DFT results

With HISS, we obtain for Ag5Al3 (space group #156) a cell volume per atom of 17.0 Å³ per atom. With GGA-PBEsol, we obtain for Ta3As4 (space group #139) a density of states N(E) averaged over approximately EF ± 0.2 eV of 0.359 states/eV per atom. With HSE, we obtain for monoclinic InNbO4 a unit-cell edge length a of 4.846 Å, a unit-cell edge length b of 5.793 Å, a lattice constant c of 5.142 Å, a density of 6.253 g/cm3, a mean nearest-neighbor separation of 1.946 Å and an angle between the a and c axes of the conventional cell of 91.11 deg. When InNbO4 (P2/c) is measured, a = 4.836, b = 5.771, c = 5.144 Å (powder X-ray diffraction, on the paper's own axes). Calculations on Ga4Al2PSb5 (space group R3) (-3% biaxial strain in the (10-10) plane) with GGA-PBEsol yield a cell volume per atom of 26.2 Å³ per atom. Calculations on HfZr2SiO8 (space group Immm) with GGA-PBEsol yield a heat of formation of -3.19 eV atom⁻¹. With rVV10, we obtain for C8H6N2O2Te4 (space group #2) a heat of formation of -0.01 eV atom⁻¹. Calculations on RuCo3NiAg3 (space group #1) (47% unlike-species pairs, P1 ordering) with HSE yield a magnetization M of 1.10 Bohr magnetons per atom. With rVV10, we obtain for C4H7BrINS2 (space group #9) (P = 6 GPa) (remark: doubtful: the cell isn't fully relaxed) a lowest ω_opt(Γ) (< 0 if imaginary) of 52.40 cm^-1.